Calculated properties

| Crystal | Space group | System | measured | Method | Cell volume per atom [A^3/atom] |
|---|---|---|---|---|---|
| orthorhombic KTlCu$_2$Br$_4$ | I222 | - | - | MACE-MPA-0 (machine-learned potential) | 34.2 |
| tetragonal LaVO$_4$ | - | at 1.5 GPa | LaVO4 (P21/c) at ambient pressure: volume = 13.91 Å³/atom (diffraction) | SCAN+rVV10 | 14.8 |
| tetragonal In$_2$OTe$_2$ | I4$_1$md | - | - | HSE06 | 39.8 |
| MgMoN2 | P63/mmc | - | volume = 9.68 Å³/atom (298 K, diffraction) | AM05 | 9.7 |
| BiSAt | P21/m | - | - | HSE06+D3(BJ) | 33.6 |
| cubic MgInCl$_3$ | Pm-3m | - | - | r²SCAN | 24.4 |
| tetragonal Bi$_3$O$_4$I | P4/mmm | - | - | MACE-MPA-0 (machine-learned potential) | 20.0 |
| monoclinic MgGa$_2$GeN$_4$ | Pm | - | - | SevenNet-0 (machine-learned potential) | 11.9 |